DFT results

crystal, space group, case, method, cell volume per atom [Å³/atom], experiment
LuRu3C, "Pm-3m, #221", +2.4% biaxial strain in the (110) plane, LDA, 13.7, -
Mg4SnSiO8, "F-43m, #216", -1.6% biaxial strain in the (001) plane, GGA-PBEsol, 10.2, -
CoFeN2, P-4m2, +0.8% biaxial strain in the (001) plane, GGA-PBE, 9.6, -
SnGe2Te3, P-3m1, -, SevenNet-l3i5 (machine-learned potential), 29.0, -
C54-titanium disilicide, -, -1.5% biaxial strain in the (010) plane, SevenNet-l3i5 (machine-learned potential), 13.9, unstrained TiSi2 (Fddd): volume 14.14 Å³/atom (diffraction)
Pb2SbVO6, "Pmm2, #25", -, GGA-PBEsol, 14.4, -
Cu12AlZnBi2, P-6m2, -, GGA-PBEsol, 13.7, -
NbNiAl2, I-4m2, -, GGA-PBEsol, 14.4, -
InGa3Al4N8, Pm, -, GGA-PBEsol, 11.4, -
Ta2O5 (ditantalum pentoxide), "Pmmn, #59", +2% biaxial strain in the (100) plane, GGA-PBE, 14.5, unstrained Ta2O5 (Pmmm): volume 12.73 Å³/atom (diffraction)
Cd2OTe, "P3m1, #156", at 2 GPa, GGA-PBE, 24.4, -
WAs, "I4_1md, #109", -, GGA-PBE, 16.5, -